DFT results

In3GaSe2S2 in R3m, +2.4% biaxial strain in the (0001) plane / rev-vdW-DF2 / average volume per atom 27.7 A^3/atom
orthorhombic AgCuSn₂ in Pnnm, No. 58 / DFT-PBEsol / average volume per atom 20.5 A^3/atom
h-BN, -2% uniaxial strain along [11-20] / DFT (LDA) (remark: doubtful) / hole conductivity effective mass (directional harmonic mean) 0.918 m₀
rhombohedral ordered In₀.₅Ga₀.₅S in R3m, No. 160, on the lattice of InGaSe2 / PBE+D3(BJ) / softest optical mode frequency at q = 0 (negative if unstable) 52.11 cm^-1
tetragonal Zr₄CP₄ in I4/mmm, No. 139 / DFT-PBEsol / average volume per atom 23.6 A^3/atom
tetragonal Co₁₅Al₄ in P4/mmm, No. 123, -3% biaxial strain in the (001) plane, other dimensions held / DFT-PBEsol / theoretical Eg 0.00 eV
tetragonal Fe₂Co₂Ni in I4mm, No. 107, +3.6% shear strain between [110] and [001] / DFT-PBEsol / density of electronic states g(E) within roughly 0.2 eV on either side of the Fermi level 1.256 states/eV per atom / spin polarization around the Fermi energy -73.14 % / highest spin moment of any atom 2.550 Bohr magnetons / strain-induced change in total energy 6.143 meV/atom / shear component of the stress tensor 5.055 GPa
tetragonal NiO in P4₂/mmc, No. 131 / DFT-PBEsol / Voigt–Reuss–Hill shear modulus 56.53 GPa / isotropic Young's modulus in the Voigt–Reuss–Hill (VRH) scheme 155.7 GPa / c11 301.9 GPa / c12 104.1 GPa / c13 177.7 GPa / c33 462.0 GPa [measured: NiO (Fm-3m): shear modulus 90.8 GPa (at 298 K, from the elastic constants), Young's modulus 231.9 GPa (single crystal, 298 K)]
rhombohedral AlBN₂ in R3m, No. 160 / HSE06@PBE / theoretical smallest direct gap 5.445 eV
monoclinic Zn₂HfSnO₆ in P2₁/c, No. 14, -3% biaxial strain in the (010) plane / DFT-PBEsol (remark: doubtful) / hole conductivity effective mass (directional harmonic mean) 2.098 m₀
BiMnO3 in C2/m / r2SCAN+rVV10 (remark: doubtful: it includes the strain energy of another functional's geometry) / formation energy from the elements -1.60 eV/atom
beta-Si₃N₄, +2% uniaxial strain along [11-20] / GFN1-xTB (tight binding) / theoretical smallest direct gap 5.024 eV [measured: unstrained Si3N4 (c (cubic), Fd-3m): band gap 4.8 eV]
orthorhombic ordered Ge₁.₅Si₁.₅N₄ in Imm2, No. 44, +2% biaxial strain in the (001) plane / DFT-PBE / average electron effective mass 0.39 m₀
β-GaS in P6₃/mmc, No. 194 / PBE0@PBE / theoretical Eg 2.95 eV [measured: band gap 2.59 eV (hexagonal, indirect)]
MgCdS2 in P3m1, +3% uniaxial strain along [11-20] / HSE06@PBE / theoretical Eg 2.76 eV
hexagonal CoBC in P6̄m2, No. 187, at 1.5 GPa / WC / density of electronic states g(E) within roughly 0.2 eV on either side of the Fermi level 1.026 states/eV per atom / Fermi velocity averaged over the Fermi surface 1.927 10⁵ m/s / spin polarization around the Fermi energy -86.00 % / highest spin moment of any atom 1.540 Bohr magnetons